Pd$_2$Mg$_3$Ca$_2$ in C2/m, no. 12, under biaxial strain of +2% in the (001) plane, other dimensions fixed by DFT (r2SCAN) -> density of states within about 0.2 eV of the Fermi level 0.495 states/eV per atom, energy relative to the unstrained cell 5.992 meV/atom, mean in-plane stress, positive in tension 1.980 GPa
NiPd$_2$ in I4/mmm, no. 139, +3% [001] uniaxial strain by LDA (VWN) -> density of states within about 0.2 eV of the Fermi level 1.703 states/eV per atom, mean Fermi velocity 2.664 10⁵ m/s, spin polarisation near the Fermi level -66.58 %, largest spin moment on one atom 0.839 μB
AgRhWV in Pmmm, no. 47 by hybrid DFT (HSE06) -> density of states within about 0.2 eV of the Fermi level 0.464 states/eV per atom, mean Fermi velocity 5.447 10⁵ m/s, shear modulus (Hill average) 103.6 GPa, Young's modulus (Hill average) 272.0 GPa, Poisson's ratio (Hill average) 0.312, longitudinal speed of sound in a polycrystal 5.467 km/s
CuNiAgTa in I-4m2, no. 119, fixed TaRhNiCu cell by optB88-vdW -> density of states within about 0.2 eV of the Fermi level 1.006 states/eV per atom, mean Fermi velocity 1.943 10⁵ m/s, largest spin moment on one atom 0.000 μB
Mg2PdAg in Fm-3m by DFT-LDA -> density of states within about 0.2 eV of the Fermi level 0.319 states/eV per atom, mean Fermi velocity 11.02 10⁵ m/s
Sn$_2$Ni$_3$Cu$_3$ in Fmmm, no. 69, -3% equibiaxial strain in (100) by optB88-vdW -> density of states within about 0.2 eV of the Fermi level 0.498 states/eV per atom
Cu3PtGa4 in P4/mmm, on the lattice of Ir3PtGa4 by DFT-LDA -> density of states within about 0.2 eV of the Fermi level 0.369 states/eV per atom
TaC in Cmcm, no. 63 by MS0 -> density of states within about 0.2 eV of the Fermi level 0.257 states/eV per atom, mean Fermi velocity 7.576 10⁵ m/s
ordered ScAs$_{0.75}$Sb$_{0.25}$ in Cmmm, no. 65 by DFT (r2SCAN) -> density of states within about 0.2 eV of the Fermi level 0.117 states/eV per atom, shear modulus (Hill average) 54.02 GPa, Young's modulus (Hill average) 133.8 GPa, Poisson's ratio (Hill average) 0.239, longitudinal speed of sound in a polycrystal 5.603 km/s, transverse speed of sound in a polycrystal 3.283 km/s
InAl3N3P in Amm2, on the lattice of GaAl3N3P by hybrid DFT (HSE06) -> density of states within about 0.2 eV of the Fermi level 0.037 states/eV per atom
SnCrS$_2$ in R-3m, no. 166 by AM05 (remark: not the ground state) -> density of states within about 0.2 eV of the Fermi level 0.482 states/eV per atom, mean Fermi velocity 4.186 10⁵ m/s, spin polarisation near the Fermi level 71.61 %, largest spin moment on one atom 2.744 μB
Al$_4$Ru$_5$W in P4/mmm, no. 123 by hybrid DFT (HSE06) -> density of states within about 0.2 eV of the Fermi level 0.464 states/eV per atom
LaPtAs in I41md, +3% biaxial strain in the (110) plane, other dimensions held by DFT (PBEsol) -> density of states within about 0.2 eV of the Fermi level 0.505 states/eV per atom, energy relative to the unstrained cell 31.55 meV/atom, mean in-plane stress, positive in tension 7.012 GPa
InV$_2$N in R-3m, no. 166 by hybrid DFT (HSE06) -> density of states within about 0.2 eV of the Fermi level 0.645 states/eV per atom, mean Fermi velocity 4.145 10⁵ m/s
Ga2NAs in P3m1, -0.5% biaxial strain in the (0001) plane by HISS -> density of states within about 0.2 eV of the Fermi level 0.069 states/eV per atom, energy relative to the unstrained cell 0.623 meV/atom, mean in-plane stress, positive in tension -1.206 GPa
Zn$_2$RuGe in P6$_3$/mmc, no. 194 by r2SCAN+rVV10 -> density of states within about 0.2 eV of the Fermi level 0.475 states/eV per atom
GaCo$_2$Sr$_2$Ge in P4mm, no. 99, fixed Sr$_2$Ir$_2$GaGe cell by optB86b-vdW -> density of states within about 0.2 eV of the Fermi level 0.790 states/eV per atom, spin polarisation near the Fermi level 26.78 %, largest spin moment on one atom 0.374 μB
alpha′-FeCo, -2.4% equibiaxial strain in (110) by r2SCAN-L -> density of states within about 0.2 eV of the Fermi level 0.684 states/eV per atom, mean Fermi velocity 4.087 10⁵ m/s, spin polarisation near the Fermi level -58.44 %, largest spin moment on one atom 2.807 μB, energy relative to the unstrained cell 20.46 meV/atom, mean in-plane stress, positive in tension -11.18 GPa [measured: unstrained FeCo (Pm-3m): ordered moment 2.9 μB (for Fe, ordered alloy, neutron diffraction and magnetometer)]
PdCo in P4/mmm, no. 123 by DFT (PBEsol) -> density of states within about 0.2 eV of the Fermi level 1.214 states/eV per atom, mean Fermi velocity 3.235 10⁵ m/s, spin polarisation near the Fermi level -75.91 %, largest spin moment on one atom 1.911 μB [measured: Co0.5Pd0.5 (alloy, Fm-3m): ordered moment 1.97 μB (for Co, magnetic diffuse neutron scattering)]
SrCu2SiAs in I4mm by HSE12s -> density of states within about 0.2 eV of the Fermi level 0.188 states/eV per atom
AlCuBa$_2$ in R3m, no. 160 by hybrid DFT (HSE06) -> density of states within about 0.2 eV of the Fermi level 0.587 states/eV per atom, mean Fermi velocity 3.084 10⁵ m/s
VZrTi$_2$Ge$_2$ in P-4m2, no. 115 by DFT (r2SCAN) -> density of states within about 0.2 eV of the Fermi level 0.859 states/eV per atom
Ni$_3$Fe in I4/mmm, no. 139 by DFT (r2SCAN) -> density of states within about 0.2 eV of the Fermi level 0.856 states/eV per atom, mean Fermi velocity 2.802 10⁵ m/s, spin polarisation near the Fermi level -68.00 %, largest spin moment on one atom 3.135 μB [measured: Fe0.25Ni0.75 (Pm-3m): ordered moment 3.1 μB (single crystal, for Fe, 300 K, atomically ordered, neutron scattering)]
Y2AsTe in R-3m by optB88-vdW -> density of states within about 0.2 eV of the Fermi level 0.397 states/eV per atom, mean Fermi velocity 5.794 10⁵ m/s
ordered TaSi$_{1.5}$Ge$_{0.5}$C$_2$ in I-4m2, no. 119, -3% equibiaxial strain in (110) by DFT (PBEsol) -> density of states within about 0.2 eV of the Fermi level 0.524 states/eV per atom, mean in-plane stress, positive in tension -6.917 GPa
CuO in P42/mmc, on the lattice of AgO by DFT (r2SCAN) -> density of states within about 0.2 eV of the Fermi level 0.614 states/eV per atom, mean Fermi velocity 2.777 10⁵ m/s
SnNbSSe$_3$ in P3m1, no. 156 by optB88-vdW -> density of states within about 0.2 eV of the Fermi level 0.671 states/eV per atom
Cu$_3$Ir$_2$Pt in P-6m2, no. 187, under biaxial strain of +2.25% in the (0001) plane, other dimensions fixed by hybrid DFT (HSE06) -> density of states within about 0.2 eV of the Fermi level 0.640 states/eV per atom, energy relative to the unstrained cell 24.97 meV/atom, mean in-plane stress, positive in tension 12.22 GPa
Sn$_2$GaAg in P4/mmm, no. 123 by DFT (r2SCAN) -> density of states within about 0.2 eV of the Fermi level 0.361 states/eV per atom
Zr$_3$TaC$_2$N$_2$ in P-6m2, no. 187 by LDA (VWN) -> density of states within about 0.2 eV of the Fermi level 0.370 states/eV per atom
Rh$_2$TiGe$_2$ in I4/mmm, no. 139, +3% equibiaxial strain in (001) by DFT-LDA -> density of states within about 0.2 eV of the Fermi level 0.753 states/eV per atom
Rh$_4$VMg$_3$ in P4/mmm, no. 123 by MS1 -> density of states within about 0.2 eV of the Fermi level 0.291 states/eV per atom